compound & space group & measured & theory & remark & result \\
\hline
Mn2FeBr3Cl3 & Pmn21 & - & r2SCAN+U & - & largest atomic moment 4.48 μB; magnetisation 0.00 T; lead of parallel spins over the best other order -27 meV per magnetic atom \\
Gd12Ru2Cu3Ag2 & Imm2 & - & r2SCAN meta-GGA & the magnetic order is undecided & largest atomic moment 7.22 μB; magnetisation 2.18 T; size of the spin polarisation at Fermi level 10 %; lead of parallel spins over the best other order 1 meV per magnetic atom \\
CsMnI3 & P63/mmc & ordered moment 3.7 μB (for Mn, at a low temperature, by neutron scattering) & r2SCAN+U+rVV10 & - & largest atomic moment 4.60 μB; magnetisation 0.00 T; lead of parallel spins over the best other order -23 meV per magnetic atom \\
CrNbVO6 & C2 & - & r2SCAN+rVV10 & - & largest atomic moment 2.25 μB; magnetisation 0.00 T; lead of parallel spins over the best other order -3 meV per magnetic atom \\
MnGeTe3 & C2/m & - & r2SCAN meta-GGA & - & largest atomic moment 4.17 μB; magnetisation 0.31 T; size of the spin polarisation at Fermi level 100 %; lead of parallel spins over the best other order 43 meV per magnetic atom \\
thortveitite-type Mn2As2O7 & - & - & r2SCAN+U+rVV10 & - & largest atomic moment 4.23 μB; magnetisation 0.00 T; lead of parallel spins over the best other order -6 meV per magnetic atom \\
orthorhombic CuGeO3 & Pmma & - & r2SCAN+rVV10 & - & largest atomic moment 0.68 μB; magnetisation 0.00 T; lead of parallel spins over the best other order -25 meV per magnetic atom \\
MnPt3Si & P4/nmm & - & DFT (PBE) & - & largest atomic moment 3.68 μB; magnetisation 0.00 T; size of the spin polarisation at Fermi level 0.0 %; lead of parallel spins over the best other order -233 meV per magnetic atom \\
orthorhombic EuScO3 & - & - & r2SCAN meta-GGA & - & largest atomic moment 5.95 μB; magnetisation 1.11 T; lead of parallel spins over the best other order 3 meV per magnetic atom \\
Fe3Cr3O8 & R-3m & - & r2SCAN meta-GGA & - & largest atomic moment 3.52 μB; magnetisation 0.36 T; size of the spin polarisation at Fermi level 33 %; lead of parallel spins over the best other order -105 meV per magnetic atom \\
Mn2NiBe & P4/mmm & - & r2SCAN+rVV10 & - & largest atomic moment 3.58 μB; magnetisation 0.00 T; size of the spin polarisation at Fermi level 0.0 % \\
LiAgF3 & Pca21 & - & r2SCAN meta-GGA & - & largest atomic moment 0.48 μB; magnetisation 0.00 T; lead of parallel spins over the best other order -66 meV per magnetic atom \\
KCrNbF6 & I-4m2 & - & r2SCAN+U & the magnetic order is undecided & largest atomic moment 3.14 μB; magnetisation 0.16 T; lead of parallel spins over the best other order -22 meV per magnetic atom \\
La2Mn6O9 & R-3 & - & r2SCAN+U & - & largest atomic moment 4.24 μB; magnetisation 0.00 T; lead of parallel spins over the best other order -35 meV per magnetic atom \\
Mg3Co2Fe2O8 & C2/m & - & r2SCAN+U & - & largest atomic moment 3.96 μB; magnetisation 0.00 T; lead of parallel spins over the best other order -5 meV per magnetic atom \\
MnFe2Se4 & I-42m & - & r2SCAN meta-GGA & - & largest atomic moment 4.22 μB \\
Rh2NbGa & Fm-3m & - & r2SCAN meta-GGA & - & largest atomic moment 0.39 μB; magnetisation 0.21 T; size of the spin polarisation at Fermi level 14 %; lead of parallel spins over the best other order 6.4 meV per magnetic atom \\
Co2Mn3F10 & C2/m & - & PBE+U & the magnetic order is undecided & largest atomic moment 4.28 μB; magnetisation 0.51 T; lead of parallel spins over the best other order -17 meV per magnetic atom \\
LiCu2O2 & Pnma & ordered moment 0.85 μB (for Cu, give or take 0.15, the largest in an elliptical helix, the least 0.45 μB, at 12 K, by NMR and neutron diffraction, on a single crystal) & r2SCAN meta-GGA & - & largest atomic moment 0.62 μB; magnetisation 0.00 T \\
α-quartz-type FePO4 & - & FePO4 (Pnma): ordered moment 4.15 μB (for Fe, at 2 K, by neutron diffraction, on a powder) & DFT (PBE) & - & largest atomic moment 3.60 μB; magnetisation 0.00 T; lead of parallel spins over the best other order -49 meV per magnetic atom \\
RbMnI3 & Cc & - & r2SCAN meta-GGA & - & largest atomic moment 4.39 μB; magnetisation 0.00 T; lead of parallel spins over the best other order -21.8 meV per magnetic atom \\
LiGdSiS4 & I222 & - & r2SCAN meta-GGA & - & largest atomic moment 6.98 μB; magnetisation 0.00 T; lead of parallel spins over the best other order -2 meV per magnetic atom \\
CsCuF4 & P4/mmm & - & DFT (PBE) & - & largest atomic moment 0.66 μB; magnetisation 0.00 T; lead of parallel spins over the best other order -40 meV per magnetic atom \\
CaPb2OsO6 & P21/c & - & r2SCAN meta-GGA & - & largest atomic moment 0.96 μB; magnetisation 0.17 T; size of the spin polarisation at Fermi level 100 %; lead of parallel spins over the best other order 31 meV per magnetic atom \\